Calculated properties

r2SCAN+rVV10 run on BaSe3 (barium triselenide) in P2_12_12 finished: volume per atom = 30.1 A^3/atom; vs experiment: BaSe3 (P-421m): volume = 28.15 Å³/atom (diffraction)
r2SCAN meta-GGA run on Nb3Ru in Fm-3m finished: interband imaginary permittivity ε″ at 0.5 eV = 76, interband imaginary permittivity ε″ at 0.75 eV = 77, interband imaginary permittivity ε″ at 1 eV = 72, interband imaginary permittivity ε″ at 1.25 eV = 69, interband imaginary permittivity ε″ at 1.5 eV = 52, interband imaginary permittivity ε″ at 2 eV = 31